{"compound": "LiO", "space_group": "C2/m", "method": "GGA-PBEsol", "computed largest gap near E_F [eV]": 2.676, "computed HOMO-LUMO gap [eV]": 2.676, "experiment": "LiO (P63/mmc): optical gap 3.0 eV (powder, 295 K, UV/Vis diffuse reflectance)"}
{"compound": "trigonal lithium metaniobate", "method": "r2SCAN-L", "computed largest gap near E_F [eV]": 3.649, "computed HOMO-LUMO gap [eV]": 3.649, "experiment": "optical gap 3.7 eV (298 K)"}
{"compound": "HfSnS₂Se₂", "space_group": "C2/m", "method": "rVV10", "remark": "doubtful: it relaxed to a cell whose proportions differ from the given one's by over 8%", "computed largest gap near E_F [eV]": 0.503, "computed HOMO-LUMO gap [eV]": 0.503}
{"compound": "W2MoSe2Te4", "space_group": "P3m1", "system": "neutral Te vacancy (site 4 of 4), 36-atom cell", "method": "HSE", "computed largest gap near E_F [eV]": 0.393, "computed HOMO-LUMO gap [eV]": 0.393}
{"compound": "monoclinic diarsenic triselenide", "space_group": "P2₁/c", "system": "Te(Se) center (site 1 of 3), 1 out of 24", "method": "DD-r2SCANH", "computed largest gap near E_F [eV]": 1.902, "computed HOMO-LUMO gap [eV]": 1.902, "experiment": "undoped As2Se3 (P21/c): band gap 1.99 eV (single crystal, 10 K, electroabsorption)"}
{"compound": "CsClF₂", "space_group": "C2/m", "system": "neutral V(F) center, 32-atom supercell", "method": "HSE", "remark": "doubtful", "computed largest gap near E_F [eV]": 3.341}
{"compound": "Cd6S5Se", "space_group": "C222", "system": "neutral Se-on-S antisite (site 2 of 3), 24-atom cell", "method": "LDA", "computed largest gap near E_F [eV]": 0.735, "computed HOMO-LUMO gap [eV]": 0.735}
{"compound": "HfPt2S2Se4", "space_group": "P3m1", "system": "Cl substituting for S (next to 3 Hf), 1 in 8", "method": "HSE06+D3(BJ)", "computed largest gap near E_F [eV]": 0.431, "computed HOMO-LUMO gap [eV]": 0.000}
{"compound": "Ca2MgSe3", "space_group": "Immm", "system": "As substituting for Se (site 2 of 2), 1 in 15", "method": "GW (G₀W₀@r2SCAN)", "computed largest gap near E_F [eV]": 2.018, "computed HOMO-LUMO gap [eV]": 1.049}
{"compound": "barium hafnium sulfide", "space_group": "Cmmm", "system": "O(S) center (6-fold site), 1 out of 18", "method": "GGA-PBEsol", "computed largest gap near E_F [eV]": 1.091, "computed HOMO-LUMO gap [eV]": 1.091}
{"compound": "PbHg3Te4", "space_group": "P-43m", "method": "HSE", "remark": "doubtful", "computed largest gap near E_F [eV]": 0.504, "computed HOMO-LUMO gap [eV]": 0.504}
{"compound": "KAgCl₃", "space_group": "C2/c", "system": "neutral V(Ag) center, 30-atom supercell", "method": "HSE", "computed largest gap near E_F [eV]": 3.550, "computed HOMO-LUMO gap [eV]": 0.000}
{"compound": "BiTeO₄", "space_group": "C2", "system": "Sn(Bi) center (site 3 of 3), 1 out of 4", "method": "HSE03", "remark": "doubtful", "computed largest gap near E_F [eV]": 1.040}
{"compound": "Ba₂BiNbO₆", "space_group": "C2/c", "system": "Pb(Ba) center (site 2 of 2), 1 out of 8", "method": "HSE", "computed largest gap near E_F [eV]": 3.914, "computed HOMO-LUMO gap [eV]": 3.914, "experiment": "Ba2BiNbO6 (double perovskite, R-3): band gap 2.8 eV (film, 300 K, UV-vis-NIR absorption)"}
{"compound": "Ga8P2As5Sb", "space_group": "Pm", "method": "HSE", "computed largest gap near E_F [eV]": 0.873, "computed HOMO-LUMO gap [eV]": 0.873}
{"compound": "ordered In₀.₃₇₅Ga₀.₃₇₅Al₀.₂₅P", "space_group": "P4̄", "method": "DD-RSH-CAM", "computed largest gap near E_F [eV]": 2.379, "computed HOMO-LUMO gap [eV]": 2.379}
{"compound": "Ca₆Ge₂O", "space_group": "P2₁/c", "system": "F(O) center, 1 out of 4", "method": "HSE", "computed largest gap near E_F [eV]": 0.617, "computed HOMO-LUMO gap [eV]": 0.000}
{"compound": "MoSTe", "space_group": "Pnma", "method": "optB86b-vdW", "computed largest gap near E_F [eV]": 0.792, "computed HOMO-LUMO gap [eV]": 0.792}
{"compound": "chalcopyrite cadmium silicon diarsenide", "space_group": "I4̄2d", "system": "Mo(Cd) center, 25% Mo doping", "method": "HSE", "computed largest gap near E_F [eV]": 0.607, "computed HOMO-LUMO gap [eV]": 0.607, "experiment": "undoped CdSiAs2 (chalcopyrite, I-42d): band gap 1.55 eV"}
{"compound": "Ba₂GaAsO", "space_group": "P1̄", "system": "neutral V(Ga) center, 30-atom supercell", "method": "HSE", "computed largest gap near E_F [eV]": 0.463, "computed HOMO-LUMO gap [eV]": 0.000}
{"compound": "BeCu2SiSe4", "space_group": "I-42m", "method": "TASK", "computed largest gap near E_F [eV]": 1.510, "computed HOMO-LUMO gap [eV]": 1.510}
{"compound": "Rb₂NaInI₄", "space_group": "P2/m", "system": "Zn(In) center, 1 out of 4", "method": "HSE", "computed largest gap near E_F [eV]": 1.277, "computed HOMO-LUMO gap [eV]": 1.093, "M_tot per cell [μ_B]": 1, "maximum local spin moment [μ_B]": 0.557}
{"compound": "rock-salt PbSe", "space_group": "Fm-3m", "system": "Pt substituting for Pb, 3.7% Pt", "method": "DD-RSH-CAM", "computed largest gap near E_F [eV]": 1.035, "computed HOMO-LUMO gap [eV]": 1.035, "M_tot per cell [μ_B]": 2, "maximum local spin moment [μ_B]": 0.975, "experiment": "undoped PbSe (cubic, Fm-3m): band gap 0.27 eV (300 K)"}
{"compound": "delafossite CuAlO2", "space_group": "R-3m", "system": "Rh substituting for Al, 1 in 7", "method": "DD-RSH-CAM", "computed largest gap near E_F [eV]": 4.433, "computed HOMO-LUMO gap [eV]": 4.433}
{"compound": "ScMnO₃", "space_group": "P2₁/c", "system": "N(O) center (site 1 of 3), 1 out of 24", "method": "LDA", "remark": "not the ground state", "computed largest gap near E_F [eV]": 0.259, "computed HOMO-LUMO gap [eV]": 0.259}
{"compound": "MgMoF5", "space_group": "C2/c", "method": "B3LYP", "remark": "not the ground state", "computed largest gap near E_F [eV]": 3.365, "computed HOMO-LUMO gap [eV]": 3.365, "maximum local spin moment [μ_B]": 1.960}
{"compound": "pyrochlore indium digermanate", "system": "Si(Ge) center, 1 out of 8", "method": "B3LYP", "computed largest gap near E_F [eV]": 3.131, "computed HOMO-LUMO gap [eV]": 3.131, "experiment": "undoped In2Ge2O7 (C2/m): band gap 4.43 eV"}
{"compound": "Lu₂ScAlO₆", "space_group": "C2/m", "method": "r2SCAN+D3(BJ)-ATM", "computed largest gap near E_F [eV]": 4.562, "computed HOMO-LUMO gap [eV]": 4.562}
{"compound": "Zn₂WO₄", "space_group": "C2/c", "method": "SCAN+rVV10", "computed largest gap near E_F [eV]": 1.396, "computed HOMO-LUMO gap [eV]": 1.396}
{"compound": "HfSnO₄", "space_group": "P4̄2₁m", "system": "neutral Hᵢ center, 24-atom supercell", "method": "r²SCAN", "computed largest gap near E_F [eV]": 3.334, "computed HOMO-LUMO gap [eV]": 0.000}
{"compound": "NaTlS₃", "space_group": "Cm", "method": "TASK", "computed largest gap near E_F [eV]": 1.933, "computed HOMO-LUMO gap [eV]": 1.933}
{"compound": "K₂H₂AlOF₅", "space_group": "Cmcm", "system": "Hg(Al) center, 1 out of 4", "method": "HSE", "computed largest gap near E_F [eV]": 4.312, "computed HOMO-LUMO gap [eV]": 2.271, "M_tot per cell [μ_B]": 1, "maximum local spin moment [μ_B]": 0.381}